Simulation summary

## MnAgF3 (space group Pm-3m)
r²SCAN+SOC results
net spin moment: 0.98 μB/atom

## CsNaMnH6 (space group F-43m)
rSCAN results
net spin moment: 0.33 μB/atom

## MnAg2BaS4 (space group I222), [001], [100] shear strain component = +0.75%
GGA-PBEsol results
net spin moment: 0.39 μB/atom

## CrSCl (space group Pmmn)
r²SCAN+rVV10 results
net spin moment: 1.00 μB/atom

## β-O (space group R-3m), at 0.5 GPa
TPSS results
net spin moment: 1.00 μB/atom

## NbTi2CrN4 (space group R3m)
GGA-PBEsol results
net spin moment: 0.23 μB/atom

## CrRh2Pb (space group I4/mmm), +2% biaxial strain in the (001) plane
LDA results
net spin moment: 0.00 μB/atom

## Fe14AlGa (space group Cmmm)
GAM results
net spin moment: 2.20 μB/atom

## Co6IrCu2Ru6 (space group Cm), ε_[001] = -1.6%, uniaxial
HISS results
remark: not the ground state
net spin moment: 1.47 μB/atom

## MoCs2F6 (space group P-3m1)
BLYP results
net spin moment: 0.22 μB/atom

## Sn2InFe3 (space group P6/mmm)
SCAN results
remark: not the ground state
net spin moment: 1.07 μB/atom

## Rh2MnTi (space group P4/mmm)
WC results
remark: not the ground state
net spin moment: 1.00 μB/atom

## CoFe3Mo2 (space group P63/mmc)
GGA-PBEsol results
net spin moment: 0.53 μB/atom

## SnPtU (space group P-62m)
AM05+SOC results
net spin moment: 0.70 μB/atom

## GaTl3Ni4Mn4Nb4 (space group P-43m)
LDA results
remark: not the ground state
net spin moment: 0.00 μB/atom

## CsCl-type CoSi (space group Pm-3m), -0.8% uniaxial strain along [001]
r²SCAN results
net spin moment: 0.46 μB/atom

## CrRuP (space group Pnma)
GGA-PBEsol results
net spin moment: 0.00 μB/atom

## NiO (space group Fm-3m), AFM stacking of FM (001) layers
LDA results
net spin moment: 0.00 μB/atom

## InFe2Ti (space group P4/mmm), all spins aligned parallel
HSE06 results
net spin moment: 1.02 μB/atom

## Cd2GaFe3 (space group P4/mmm)
GGA-PBEsol results
net spin moment: 1.14 μB/atom

## Ni2Co3Y (space group P6/mmm), UUD spin structure
PBEsol+SOC results
net spin moment: 0.00 μB/atom

## Zr2TiCrS8 (space group P-3m1), on the lattice of Zr2TiTaS8
rev-vdW-DF2 results
net spin moment: 0.17 μB/atom

## Nb2VAlO8 (space group Cm), FM
TM results
net spin moment: 0.17 μB/atom

## CaVF5 (space group Immm)
r²SCAN results
remark: not the ground state
net spin moment: 0.00 μB/atom

## Pt2CoSc3 (space group P4/mmm), +0.75% (001) biaxial strain
SCAN results
remark: doubtful
net spin moment: 0.15 μB/atom

## PtNiLa2O6 (space group P21/c), FM
r²SCAN results
net spin moment: 0.20 μB/atom

## FeV (space group Imma)
r²SCAN results
remark: doubtful
net spin moment: 0.56 μB/atom
expt.: FeV (Pm-3m): saturation moment per atom 0.41 μB (saturation magnetisation)

## Al3Mn (space group P42/mnm), +0.8% (001) biaxial strain
GGA-PBEsol results
net spin moment: 0.25 μB/atom

## AgCo4Ni3 (space group P3m1), -2.25% biaxial strain in the (0001) plane
HSE06 results
remark: doubtful: the run may have ended in a false, metastable or unconverged electronic or spin state
net spin moment: 1.30 μB/atom

## Mn2Rh3As (space group P-3m1), on the lattice of Mn2Rh3Sb
PBEsol+SOC results
net spin moment: 1.62 μB/atom

## V3Te4 (space group C2/m)
GGA-PBEsol results
net spin moment: 0.29 μB/atom

## ZrVCrN3 (space group P3m1), -0.75% (0001) biaxial strain
OFR2 results
remark: doubtful
net spin moment: 0.23 μB/atom